Q: What does PBEsol give for orthorhombic perovskite NbKO3?
A: The average volume per atom is 12.8 A^3/atom.
Experiment gives NbKO3 (Amm2) a volume of 12.94 Å³/atom (diffraction).

Task: estimate the PBE+D3(BJ)-ATM result for tetragonal TiZrO4 in P4/mmm.
Answer: average volume per atom 10.2 A^3/atom

Q: What does PBE+D4 give for rhombohedral Al2BiLaO6 in R32 ((0001) biaxial strain, ε = -4.5%)?
A: The average volume per atom is 10.1 A^3/atom.

Task: estimate the PBE result for orthorhombic TaCrO4 in Cmmm.
Answer: average volume per atom 11.1 A^3/atom

Task: estimate the PBE result for monoclinic NiPd in C2/m.
Answer: average volume per atom 13.2 A^3/atom

Task: estimate the r²SCAN result for BaSrTi2O6 in P4mm (-0.8% biaxial strain in the (001) plane).
Answer: average volume per atom 12.4 A^3/atom

Task: estimate the PBEsol result for CdSnSi2O6 in C2/c (-2.4% biaxial strain in the (001) plane).
Answer: average volume per atom 12.4 A^3/atom

Q: What does PBEsol give for trigonal CdBeNCl in P3m1?
A: The average volume per atom is 17.2 A^3/atom.

Task: estimate the PBE+D3(BJ) result for monoclinic PbCdO2 in P2_1/m.
Answer: average volume per atom 19.0 A^3/atom

Q: What does PBEsol give for orthorhombic NbTaSb2 in Imm2?
A: The average volume per atom is 20.7 A^3/atom.

Task: estimate the PBEsol result for tetragonal HgCoPb2O4 in P4/mmm.
Answer: average volume per atom 16.2 A^3/atom

Q: What does revTPSS give for hexagonal AlN in P6_3/mmc?
A: The average volume per atom is 8.5 A^3/atom.
Experiment gives AlN (P63mc) a volume of 10.43 Å³/atom (diffraction).